BaScAlB2O7 [R3, No. 146] was studied in MACE-MPA-0 (machine-learned potential), where its V/N equals 16.6 A^3/atom.
In3Al2As2Sb3 [Imm2, No. 44] was studied in PET-MAD-S 1.6 (machine-learned potential), where its V/N equals 29.8 A^3/atom.
Within GGA-PBEsol, NbWO4 [Cmmm] is found to have a V/N of 11.3 A^3/atom.
Within GGA-PBEsol, ThOS [P4/nmm] is found to have a V/N of 17.3 A^3/atom. In experiments on ThOS (P4/nmm), the volume is 17.66 Å³/atom (diffraction).
PbSi5Ge4C2 [Cm, No. 8] was studied in DFT-LDA, where its V/N equals 17.8 A^3/atom.
Within MACE-MPA-0 (machine-learned potential), In3AlGa2Zn3O12 [Cm, No. 8] is found to have a V/N of 12.0 A^3/atom.
Cu3Mg3P4 [P-43m] was studied in SevenNet-0 (machine-learned potential), where its V/N equals 17.6 A^3/atom.
Within GGA-PBEsol, BaSr2Hg3 [P-3m1] is found to have a V/N of 31.6 A^3/atom.
Ge5Si [I-4m2, No. 119] was studied in SevenNet-l3i5 (machine-learned potential), where its V/N equals 23.1 A^3/atom.
Within PET-MAD-S 1.6 (machine-learned potential), MgZnSe2 [P3m1] is found to have a V/N of 24.5 A^3/atom.
ferroelectric LiTaO3 [R3c] was studied in PET-OMat-S (machine-learned potential), where its V/N equals 10.8 A^3/atom. In the lab, it shows a volume of 10.57 Å³/atom (293 K, diffraction).
Within PET-OMat-S+D3(BJ) (machine-learned potential), Sn3S5Se [R3, No. 146] is found to have a V/N of 23.2 A^3/atom.
Ag4Al3InTe8 [C2, No. 5] was studied in PET-OMat-S (machine-learned potential), where its V/N equals 32.3 A^3/atom.
Ni3Ru5Ge2Si2 [Pm, No. 6] was studied in r2SCAN meta-GGA, where its V/N equals 12.6 A^3/atom.
CsCl-type cobalt monosilicide was studied in GGA-PBEsol, where its V/N equals 10.4 A^3/atom.
Zr2SnGeO8 [I-42m, No. 121] was studied in rigid-ion Morse (force field), where its V/N equals 11.0 A^3/atom.
cubic STO was studied in AM05, where its V/N equals 11.9 A^3/atom. As measured, SrTiO3 (Pm-3m) has a volume of 11.91 Å³/atom (diffraction).
Sc2InN3 [I4/mmm, No. 139] was studied in vdW-DF-cx, where its V/N equals 11.8 A^3/atom.
RuCuAl2 [Cmme, No. 67] was studied in MACE-MPA-0 (machine-learned potential), where its V/N equals 13.5 A^3/atom.
Within DFT-LDA, sphalerite-type cadmium selenide is found to have a V/N of 27.3 A^3/atom. Measurements on CdSe (P63mc) find a volume of 28.05 Å³/atom (diffraction).
Within SevenNet-0 (machine-learned potential), MoCo [P4/mmm, No. 123] is found to have a V/N of 12.9 A^3/atom.
Within MACE-MPA-0 (machine-learned potential), TiMoN [I-4m2, No. 119] is found to have a V/N of 12.2 A^3/atom.
Within PET-OMat-S (machine-learned potential), ZrSn2GeSi2N8 [Pm, No. 6] is found to have a V/N of 14.1 A^3/atom.
Within PET-OMAD-S (machine-learned potential), L10 PdPt is found to have a V/N of 14.7 A^3/atom.